| Formula | Symmetry | Case | measured | Functional | Remark | Result |
|---|---|---|---|---|---|---|
| Pd5Cu3 | Cmmm | Li substituting for Cu (next to 2 Cu and 10 Pd), 1 in 12 | - | DFT-r2SCAN | - | lattice parameter a 7.388 Å; unit-cell edge length b 7.745 Å; c-axis length 3.840 Å; ⟨d_NN⟩ (dopant site, 12-fold coordination) 2.698 Å; change in cell volume per atom 0.053 % |
| ScZrIrAg | F-43m | (110) face, 9.3 Å thick film | - | DFT-HSE06 | - | calculated energy gap 0.00 eV |
| AgInP2Se6 | P-31c | 2D slab, 1L nanosheet | - | HSE06+D3 | - | calculated energy gap 1.94 eV |
| wurtzite InP | P6_3mc | molybdenum on the indium site, sublattice concentration 1/18 | - | DD-PBE0 | - | total spin magnetic moment of the cell 1 μB; max. atomic spin moment m_s 0.747 μB |
| ramsdellite TiO2 | Pnma | (100) surface, 14.1 Å film | bulk TiO2 (anatase, I41/amd): smallest direct gap 3.98 eV (experiment quoted from earlier work) | DFT-HSE06 | - | calculated direct gap E_g,dir 4.427 eV |
| C40 TiSi2 | P6222 | (11-20) surface, 8.6 Å film | - | DFT-r2SCAN | - | surface formation energy 1.87 J/m^2 |
| CuSeO4 | C2/c | niobium on the selenium site, sublattice concentration 1/6 | - | N12 | doubtful: it includes the strain energy of another functional's geometry | substitution energy E_sub -5.13 eV |
| Ti4AlSiN2 | P-6m2 | (11-20) surface, 7.4 Å film | - | DFT-PBEsol | - | E_vac − E_F 3.44 eV |